When Cs2Pd2Au in R-3m is calculated with r²SCAN (remark: the magnetic order is undecided), the largest atomic moment is 0.01 μB, the magnetisation is 0.01 T and the size of the spin polarisation at Fermi level is 9 %.

We ran r²SCAN+rVV10 on BaAg2MnV2O8 in P-3 (remark: the magnetic order is undecided) and found that its largest atomic moment is 4.03 μB, its magnetisation is 0.31 T and its lead of parallel spins over the best other order is 0.0 meV per magnetic atom.

Experiment gives SrMnGe (P4/nmm) an ordered moment of 3.29 μB (powder, for Mn, neutron diffraction). When SrMnGe in P4/nmm is calculated with r²SCAN, the largest atomic moment is 4.03 μB, the magnetisation is 0.00 T and the lead of parallel spins over the best other order is -279 meV per magnetic atom.

We ran r²SCAN on Fe11Ti5O24 in P1 (remark: the magnetic order is undecided) and found that its largest atomic moment is 3.72 μB, its magnetisation is 0.34 T and its lead of parallel spins over the best other order is -106 meV per magnetic atom.

When Y15MnO16(O2)8 in Cm is calculated with r²SCAN (remark: the magnetic order is undecided), the largest atomic moment is 3.30 μB, the magnetisation is 0.08 T and the lead of parallel spins over the best other order is 0.0 meV per magnetic atom.

We ran r²SCAN on Ni₂Rh₁₃ in P1̄ (remark: the magnetic order is undecided) and found that its largest atomic moment is 0.88 μB, its magnetisation is 0.24 T, its size of the spin polarisation at Fermi level is 1 % and its lead of parallel spins over the best other order is 8 meV per magnetic atom.

When Ba₂MnRuO₆ in R3̄m is calculated with r²SCAN (remark: the magnetic order is undecided), the largest atomic moment is 2.43 μB, the magnetisation is 0.09 T and the lead of parallel spins over the best other order is -81 meV per magnetic atom.

When Ca₇Cu₁₆CrS₁₆ in C2/m is calculated with r²SCANh, the largest atomic moment is 3.63 μB and the magnetisation is 0.07 T.

We ran r²SCAN on MnNi₆As in P4/mmm and found that its largest atomic moment is 3.60 μB, its magnetisation is 0.89 T, its size of the spin polarisation at Fermi level is 25 % and its lead of parallel spins over the best other order is 10 meV per magnetic atom.

When Be₂₆FeSe₂₇ in F4̄3m is calculated with r²SCAN (remark: the magnetic order is undecided), the largest atomic moment is 3.28 μB and the magnetisation is 0.05 T.

We ran PBE0 on Lu₁₇Al₆TcO₃₆ in P1 (remark: the magnetic order is undecided) and found that its largest atomic moment is 1.25 μB and its magnetisation is 0.03 T.

In the lab, CoPd (alloy, Fm-3m) shows an ordered moment of 2 μB (for Co, neutron diffuse scattering). In the lab, CoPd (phase not stated) shows a saturation moment per atom of 1.16 μB. When CoPd in P4/mmm is calculated with r²SCAN, the largest atomic moment is 2.17 μB, the magnetisation is 1.06 T, the size of the spin polarisation at Fermi level is 64 % and the lead of parallel spins over the best other order is 72 meV per magnetic atom.